Benchmark for Sm9Sb5O5 (P4/n)

### Volume
| source | value | notes |
|---|---|---|
| r2SCAN meta-GGA | 24.2 Å³/atom | calculated |
| measured | 23.80 Å³/atom | 296 K, diffraction |